Calculations on Ta3Nb4N7 (space group I4/mmm) (-3% biaxial strain in the (001) plane, other dimensions held) with optB88-vdW yield a computed band gap of 0.00 eV. Calculations on Zn5S4Se (space group I-4m2) (+1.2% biaxial strain in the (001) plane) with HSEsol yield a computed band gap of 2.92 eV. With PBE0@PBE, we obtain for MgZnAl4O8 (space group F-43m) a computed band gap of 6.89 eV. Calculations on CdPb2CuO4 (space group P4mm) (at 1 GPa) with rev-vdW-DF2 yield a computed band gap of 0.00 eV. Calculations on cubic Sn3SiC4 (space group P-43m) (+1.5% equibiaxial strain in (001), other strain components zero) with HSE06@PBE yield a computed band gap of 2.30 eV. With HSE06@PBE, we obtain for hexagonal SiO2 (space group P6222) (+2% equibiaxial strain in (0001), other strain components zero) a computed band gap of 7.17 eV. In the lab, unstrained SiO2 (amorphous, fused silica) shows a band gap of 9.0 eV (298 K). With revTPSS, we obtain for AuPd3Sn4 (space group C2/m) a computed band gap of 0.00 eV. With HSE06@PBE, we obtain for cubic TlRb2SbCl6 (space group Fm-3m) a computed band gap of 1.77 eV. Calculations on Janus SnSSe (space group P3m1) with r²SCAN yield a computed band gap of 1.04 eV. When SnSSe (alloy, P-3m1) is measured, the band gap is 1.59 eV (nanostructure, diffuse reflectance). With GGA-PBE, we obtain for rhombohedral InCuO2 (space group R3m) (+1.5% [11-20] uniaxial strain, lateral dimensions fixed) a computed band gap of 0.00 eV. With GW (G0W0 from PBE), we obtain for tetragonal Ti2SrBaO6 (space group P4mm) a computed band gap of 3.28 eV. When Ba0.5Sr0.5TiO3 (alloy, Pm-3m) is measured, the optical gap is 3.2 eV (film, spin-coated at 8000 rpm on Si(100), annealed 850 C, reflectance Tauc plot). Calculations on orthorhombic SnPbOH2 (space group Pmmn) with GGA-PBEsol (remark: doubtful: the gap is so narrow that the bands may be crossed or inverted) yield a computed band gap of 0.04 eV. With RPBE, we obtain for monoclinic HfGe2SiO8 (space group C2) a computed band gap of 4.57 eV. With GGA-PBEsol, we obtain for tetragonal Cu2ScPS2 (space group I4/mmm) a computed band gap of 0.00 eV. With GGA-PBE, we obtain for In2GaSbAs2 (space group Cm) a computed band gap of 0.00 eV. Calculations on orthorhombic SiGe (space group Pmma) (+3% equibiaxial strain in (010), other strain components zero) with HSEsol yield a computed band gap of 0.48 eV. Experiment gives Si0.5Ge0.5 (alloy, amorphous) an optical gap of 1.45 eV (film, hydrogenated a-Si,Ge:H, about 50 at.% Ge, glow discharge, Tauc plot). With GGA-PBE, we obtain for rhombohedral AlAuS2 (space group R3m) a computed band gap of 0.00 eV. Calculations on monoclinic Ti3SiO8 (space group C2/m) (+1.6% equibiaxial strain in (001), other strain components zero) with GFN1-xTB (tight binding) yield a computed band gap of 1.46 eV. With GGA-PBE, we obtain for orthorhombic MnRb2Te2 (space group Ibam) (-0.75% biaxial strain parallel to (001)) a computed band gap of 1.04 eV. Calculations on wurtzite CdTe with GW (G0W0 from PBE) yield a computed band gap of 1.45 eV. As measured, CdTe (P63mc) has a band gap of 1.47 eV (film, UV-Vis absorption). Calculations on monoclinic Al3Cu3Ir2 (space group C2/m) with r²SCAN yield a computed band gap of 0.00 eV. Calculations on hexagonal WTaSe2Te2 (space group P-6m2) (uniaxial [1-100] strain of -3%) with rev-vdW-DF2 yield a computed band gap of 0.00 eV. With HSE06@PBE, we obtain for orthorhombic GeS (+1.2% biaxial strain parallel to (100)) a computed band gap of 1.92 eV. Measurements on unstrained GeS (orthorhombic distorted rocksalt, Pnma) find a band gap of 1.7 eV. With HSEsol, we obtain for hexagonal CO2 (space group P6222) a computed band gap of 8.68 eV.